Computed values

| formula | symmetry | functional | remark | enthalpy of formation [eV/atom] | experiment |
|---|---|---|---|---|---|
| CsBiN | C2/m | DFT-HSE06 | doubtful: it relaxed to a cell whose proportions differ from the given one's by over 8% | -0.22 | - |
| La2Rh4NiPdB2 | I4/mmm | LAK | doubtful: it includes the strain energy of another functional's geometry | -0.65 | - |
| CdHg4Se5 | I-4 | DFT-PBEsol | - | -0.28 | - |
| InScGaAl2N5 | Cm | SG4 | doubtful: it includes the strain energy of another functional's geometry | -0.90 | - |
| La4Sb2S3 | P-3m1 | rVV10 | - | -1.71 | - |
| YAgSeS | Cm | DFT (LDA) | - | -1.35 | - |
| V3MoW | Cmcm | r²SCAN+SOC | - | -0.08 | - |
| ZrIrPtZn | I-4m2 | BEEF-vdW | - | -0.78 | - |
| MgTaPt2 | Pmm2 | PET-OMAD-S (machine-learned potential) | - | -0.72 | - |
| Cs2As2TeSSe4 | P1 | DFT-HSE06 | doubtful: it relaxed to a cell whose proportions differ from the given one's by over 8% | -0.47 | - |
| CaSnS2 | P4/mmm | DFT-r2SCAN | - | -1.44 | - |
| orthorhombic CaZrO3 | Pnma | r²SCAN-L | doubtful: it includes the strain energy of another functional's geometry | -3.52 | formation enthalpy -1776 kJ/mol, or -3.682 eV/atom (powder, 298.15 K, hydrofluoric acid solution calorimetry) |
| AgAuCu2Sn8 | I4/mmm | DFT-r2SCAN | - | 0.07 | - |
| Sc2AuZnSi2 | P-6m2 | DFT-PBEsol | - | -0.66 | - |
| TiAgZnGa | Pmmm | DFT-PBEsol | - | -0.23 | - |
| Ti3Pt2Al | P4/mmm | DFT-r2SCAN | - | -0.79 | - |